| Formula | Space group | System | Method | Theoretical E<sub>g</sub> [eV] | expt. |
|---|---|---|---|---|---|
| Mg<sub>4</sub>IrPdLa<sub>2</sub> | #38 | at the lattice parameters of La<sub>2</sub>PdIrIn<sub>4</sub> | optB88-vdW | 0.00 | - |
| CrF6 | R-3 | at 2 GPa | LDA | 1.80 | - |
| HfK<sub>2</sub>BrI<sub>5</sub> | #107 | - | rev-vdW-DF2 | 2.01 | - |
| TaAlBa<sub>2</sub>O<sub>6</sub> | #225 | 8 GPa | DSH | 6.45 | - |
| K<sub>3</sub>RbPo<sub>2</sub> | #115 | - | HSE06 | 2.25 | - |
| Co<sub>2</sub>YP<sub>2</sub> | #139 | - | HSE06 | 0.00 | - |
| AlGaIn2SSe3 | Cm | - | rMS-RPBEl | 1.49 | - |
| CClN | #59 | - | HSE06+D3 | 7.44 | - |
| BaGeO<sub>3</sub> | #148 | -0.5% (11-20) biaxial strain | HSE06 | 5.11 | - |
| Ga<sub>2</sub>Al<sub>3</sub>Sb<sub>2</sub>As<sub>3</sub> | #8 | - | HSE06 | 1.53 | - |
| Mg2Sc2Au3Zn | P-4m2 | - | SG4 | 0.00 | - |
| hexagonal SnNi<sub>3</sub> | - | under biaxial strain of +1.6% in the (10-10) plane, other dimensions fixed | vdW-DF-cx | 0.00 | unstrained SnNi3 (P63/mmc): band gap 0 eV (metallic, no gap) |
| Be<sub>2</sub>SSe | #122 | 16 GPa | HSE06 | 3.37 | - |
| ZnMg<sub>3</sub>S<sub>3</sub>Te | #160 | - | HISS | 3.16 | - |
| Si<sub>4</sub>GeC<sub>3</sub> | #215 | +0.8% (001) biaxial strain | HSE03 | 0.00 | - |
| InCaSiH | #156 | - | HISS | 1.03 | - |
| IrNiSn4 | P4/mmm | on the lattice of CoNiSn4 | HISS | 0.00 | - |
| CN<sub>2</sub>OS<sub>2</sub> | #19 | 4 GPa | LDA | 1.93 | - |
| HfSnSi<sub>2</sub>O<sub>8</sub> | #12 | at the lattice parameters of SnGeSi<sub>2</sub>O<sub>8</sub> | HSE06 | 5.50 | - |
| InCu<sub>3</sub>Pd<sub>2</sub> | #189 | - | r2SCAN | 0.00 | - |
| Al<sub>3</sub>Pt<sub>2</sub>W<sub>2</sub>Ti | #99 | - | r2SCAN-L | 0.00 | - |
| CuPF6 | Fm-3m | - | r2SCAN | 1.45 | - |
| Mg3Cd2ZnSe6 | P-4m2 | - | r2SCAN | 2.14 | - |
| Y6ZnHg3In2 | I4mm | - | LDA | 0.00 | - |
| Ga<sub>2</sub>W | #63 | - | LDA | 0.00 | - |
| InRu<sub>3</sub>V<sub>2</sub> | #123 | - | AM05 | 0.00 | - |
| H<sub>5</sub>NCl<sub>2</sub> | #44 | - | rVV10 | 5.09 | - |
| IrCu5 | R32 | - | LDA | 0.00 | - |
| Ni<sub>2</sub>PtSi<sub>2</sub> | #127 | - | OFR2 | 0.00 | - |
| BaSiN<sub>2</sub> | #122 | - | BLYP | 2.23 | BaSiN2 (Cmce): band gap 4.1 eV (powder, diffuse reflectance) |
| RbMgSbCl6 | P312 | - | DD-r2SCANH | 5.80 | - |
| CdRh<sub>5</sub> | #123 | -1.2% axial strain in the [110] direction | HSEsol | 0.00 | - |